Be2Hg2STe3 (space group Pmm2), -3% biaxial strain in the (001) plane by PBEsol → atomic volume 24.8 Å3/atom
Ca₂Os₂SiGeC (space group Cm, monoclinic) by HSE06 → atomic volume 17.7 Å3/atom
PdCuAsS (space group P4/nmm) by PBEsol → atomic volume 20.2 Å3/atom
TiZn2 (space group P-3m1) by PBEsol → atomic volume 14.4 Å3/atom [lab value: TiZn2 (P63/mmc): volume 15.19 Å³/atom (diffraction)]
HgInPTe (space group R3m, rhombohedral), +1.5% (101̄0) biaxial strain by r2SCAN → atomic volume 30.6 Å3/atom
BiAs₃S₂Te₄ (space group R3m, rhombohedral) by rVV10 → atomic volume 27.7 Å3/atom
MgZn₅ (space group P6̄m2, hexagonal) by r2SCAN+rVV10 → atomic volume 15.2 Å3/atom
BaNa₂HfSe₃S (space group Cm, monoclinic) by r2SCAN → atomic volume 27.9 Å3/atom
La₂Rh₃Zn (space group R3̄m, rhombohedral) by r2SCAN → atomic volume 18.9 Å3/atom
Sc₃Se₂S (space group Cmcm, orthorhombic) by HSE06 → atomic volume 19.6 Å3/atom
LiSn₂I₅ (space group C2, monoclinic) by mBEEF → atomic volume 42.0 Å3/atom
Al₃PAs₂ (space group I4̄m2, tetragonal), -0.8% (110) biaxial strain by GFN1-xTB (tight binding) → atomic volume 21.4 Å3/atom